## Rb2NaRhI4Br2 (C2/m), at 4 GPa
r²SCAN results
V/N: 31 Å³/atom

## cubic antiperovskite Sr3GeO (Pm-3m)
HSE results
V/N: 26 Å³/atom
lab value: Sr3GeO (Pnma): volume = 25.73 Å³/atom (diffraction)

## CaAu4ZnIn (I-4m2)
GAM results
V/N: 21 Å³/atom

## In2TeS (Pmn21), +2.4% uniaxial strain along [001]
PET-OMAD-S (machine-learned potential) results
V/N: 27 Å³/atom

## Zr2CuAs4 (P-4m2), -1.5% biaxial strain in the (001) plane
GGA-PBEsol results
V/N: 18 Å³/atom

## Ti2Rh (I4/mmm), -1% uniaxial strain along [001]
mBEEF results
V/N: 15 Å³/atom

## SrSnSSe (Pmm2)
SCAN results
V/N: 28 Å³/atom

## NaScO2 (P63/mmc)
SCAN results
V/N: 12 Å³/atom
lab value: NaScO2 (R-3m): volume = 11.77 Å³/atom (diffraction)

## InAl4P3As2 (R3m), at 3 GPa
GGA-PBEsol results
V/N: 22 Å³/atom

## TaNi2Si2 (I4/mmm)
optB86b-vdW results
V/N: 13 Å³/atom

## K2TiF6 (Fm-3m)
r²SCAN results
V/N: 15 Å³/atom
lab value: K2TiF6 (P-3m1): volume = 14.63 Å³/atom (diffraction)

## Tl3NbO4 (Imm2)
GGA-PBEsol results
V/N: 21 Å³/atom

## Zn4In3HgAl4 (I4mm)
r2SCAN+D3(BJ) results
V/N: 18 Å³/atom

## Y5LaN6 (C2/m)
GGA-PBEsol results
V/N: 15 Å³/atom

## Ca2RhAgN (P4/mmm)
HSE results
V/N: 19 Å³/atom

## L12 Ni3Co (Pm-3m)
MACE-MPA-0 (machine-learned potential) results
V/N: 11 Å³/atom